C22H18Br4O4 (C2/m): theory against experiment

### Volume
| source | value | notes |
|---|---|---|
| r2SCAN+rVV10 | 10.81 Å³/atom | calculated |
| experiment | 11.20 Å³/atom | 100 K, diffraction |